Calculated properties

| Compound | Space group | Theory | Remark | Result | measured |
|---|---|---|---|---|---|
| tetragonal BaF₆Mg₂ | No. 123 | r²SCAN | - | highest phonon frequency 702 cm-1; highest longitudinal phonon frequency at gamma 700 cm-1; mean phonon frequency 269 cm-1; Debye temperature of the mean phonon frequency 517 K; widest phonon gap 108 cm-1; zero point energy 50.1 meV/atom | - |
| GaGeAsSe | P3m1 | r2SCAN+rVV10 | - | highest phonon frequency 318 cm-1; highest longitudinal phonon frequency at gamma 318 cm-1; mean phonon frequency 171 cm-1; Debye temperature of the mean phonon frequency 329 K; widest phonon gap 36 cm-1; zero point energy 31.9 meV/atom | - |
| columbite CoNb₂O₆ | - | r2SCAN+U | - | highest phonon frequency 877 cm-1; mean phonon frequency 373 cm-1; Debye temperature of the mean phonon frequency 715 K; widest phonon gap 0 cm-1; zero point energy 69.3 meV/atom; isochoric specific heat at 298 K 0.497 J/(g K) | - |
| cubic Ba₂FeO₆Sc | No. 225 | r2SCAN+U | - | highest phonon frequency 672 cm-1; mean phonon frequency 304 cm-1; Debye temperature of the mean phonon frequency 584 K; widest phonon gap 91 cm-1; zero point energy 56.6 meV/atom; isochoric specific heat at 298 K 0.434 J/(g K) | - |
| monoclinic ErFO₃Se | No. 14 | r²SCAN | - | highest phonon frequency 876 cm-1; highest longitudinal phonon frequency at gamma 876 cm-1; mean phonon frequency 335 cm-1; Debye temperature of the mean phonon frequency 642 K; widest phonon gap 107 cm-1; zero point energy 62.2 meV/atom | - |
| cubic Ba₄O₁₉Sb₆ | No. 197 | r²SCAN | - | highest phonon frequency 772 cm-1; mean phonon frequency 358 cm-1; Debye temperature of the mean phonon frequency 687 K; widest phonon gap 40 cm-1; zero point energy 66.6 meV/atom; isochoric specific heat at 298 K 0.348 J/(g K) | - |
| monoclinic CH₃KO₄S | No. 14 | r2SCAN+rVV10 | - | highest phonon frequency 3159 cm-1; mean phonon frequency 857 cm-1; Debye temperature of the mean phonon frequency 1644 K; widest phonon gap 1519 cm-1; zero point energy 159.4 meV/atom; isochoric specific heat at 298 K 0.872 J/(g K) | - |
| Hf2Si | I4/mcm | r²SCAN | - | highest phonon frequency 350 cm-1; mean phonon frequency 192 cm-1; Debye temperature of the mean phonon frequency 368 K; widest phonon gap 98 cm-1; zero point energy 35.7 meV/atom; isochoric specific heat at 298 K 0.178 J/(g K) | - |
| MnCoSb | Fm-3m | r²SCAN | - | highest phonon frequency 287 cm-1; mean phonon frequency 177 cm-1; Debye temperature of the mean phonon frequency 340 K; widest phonon gap 10 cm-1; zero point energy 33.0 meV/atom; isochoric specific heat at 298 K 0.297 J/(g K) | - |
| orthorhombic BaCuLaSSe₂ | No. 63 | r2SCAN+rVV10 | - | highest phonon frequency 306 cm-1; mean phonon frequency 131 cm-1; Debye temperature of the mean phonon frequency 252 K; widest phonon gap 27 cm-1; zero point energy 24.4 meV/atom; isochoric specific heat at 298 K 0.271 J/(g K) | - |
| MnFe4SiB2 | I4/mcm | r²SCAN | - | highest phonon frequency 605 cm-1; mean phonon frequency 323 cm-1; Debye temperature of the mean phonon frequency 620 K; widest phonon gap 66 cm-1; zero point energy 60.1 meV/atom; isochoric specific heat at 298 K 0.490 J/(g K) | - |
| 1T-S₂Zr | - | r2SCAN+rVV10 | - | highest phonon frequency 353 cm-1; highest longitudinal phonon frequency at gamma 350 cm-1; mean phonon frequency 219 cm-1; Debye temperature of the mean phonon frequency 421 K; widest phonon gap 0 cm-1; zero point energy 40.8 meV/atom | - |
| Mg4V2O9 | P-3c1 | r²SCAN | - | highest phonon frequency 823 cm-1; highest longitudinal phonon frequency at gamma 823 cm-1; mean phonon frequency 405 cm-1; Debye temperature of the mean phonon frequency 777 K; widest phonon gap 0 cm-1; zero point energy 75.3 meV/atom | - |
| orthorhombic AcFe₂O₈Sr₃ | No. 38 | r2SCAN+U | may be too low, without LO-TO splitting | highest phonon frequency 677 cm-1 | - |
| rhombohedral Mg₃O₆Se | No. 148 | r²SCAN | - | highest phonon frequency 787 cm-1; highest longitudinal phonon frequency at gamma 787 cm-1; mean phonon frequency 425 cm-1; Debye temperature of the mean phonon frequency 816 K; widest phonon gap 46 cm-1; zero point energy 79.1 meV/atom | - |
| tetragonal BaO₇Pr₂Sc₂ | No. 136 | r²SCAN | - | highest phonon frequency 710 cm-1; mean phonon frequency 299 cm-1; Debye temperature of the mean phonon frequency 574 K; widest phonon gap 79 cm-1; zero point energy 55.7 meV/atom; isochoric specific heat at 298 K 0.396 J/(g K) | - |
| trigonal Sb₄Se₇Sn | No. 164 | r2SCAN+rVV10 | may be too low, without LO-TO splitting | highest phonon frequency 207 cm-1 | - |
| hexagonal InLaPd | No. 189 | r²SCAN | - | highest phonon frequency 169 cm-1; mean phonon frequency 95 cm-1; Debye temperature of the mean phonon frequency 182 K; widest phonon gap 13 cm-1; zero point energy 17.6 meV/atom; isochoric specific heat at 298 K 0.204 J/(g K) | Debye temperature 195 K (hexagonal ZrNiAl-type, ceramic, calorimetric, low-temperature specific heat) |
| monoclinic C₆H₆N₄S₂ | No. 14 | r2SCAN+rVV10 | - | highest phonon frequency 3629 cm-1; highest longitudinal phonon frequency at gamma 3629 cm-1; mean phonon frequency 1017 cm-1; Debye temperature of the mean phonon frequency 1951 K; widest phonon gap 1627 cm-1; zero point energy 189.2 meV/atom | - |
| orthorhombic GeO₈Ti₃ | No. 21 | r²SCAN | - | highest phonon frequency 851 cm-1; highest longitudinal phonon frequency at gamma 851 cm-1; mean phonon frequency 405 cm-1; Debye temperature of the mean phonon frequency 777 K; widest phonon gap 0 cm-1; zero point energy 75.3 meV/atom | - |
| SbO(AsO4) | C2/c | r²SCAN | - | highest phonon frequency 962 cm-1; highest longitudinal phonon frequency at gamma 962 cm-1; mean phonon frequency 423 cm-1; Debye temperature of the mean phonon frequency 812 K; widest phonon gap 167 cm-1; zero point energy 78.7 meV/atom | - |
| monoclinic AlCuFeO₄ | No. 4 | r2SCAN+U | - | highest phonon frequency 761 cm-1; highest longitudinal phonon frequency at gamma 761 cm-1; mean phonon frequency 391 cm-1; Debye temperature of the mean phonon frequency 749 K; widest phonon gap 7 cm-1; zero point energy 72.6 meV/atom | - |
| α-F₄Mn | - | r2SCAN+U | - | highest phonon frequency 783 cm-1; highest longitudinal phonon frequency at gamma 783 cm-1; mean phonon frequency 347 cm-1; Debye temperature of the mean phonon frequency 665 K; widest phonon gap 104 cm-1; zero point energy 64.5 meV/atom | - |
| monoclinic Ba₂O₇Si₂Zn | No. 15 | r²SCAN | - | highest phonon frequency 1051 cm-1; highest longitudinal phonon frequency at gamma 1051 cm-1; mean phonon frequency 402 cm-1; Debye temperature of the mean phonon frequency 772 K; widest phonon gap 165 cm-1; zero point energy 74.8 meV/atom | - |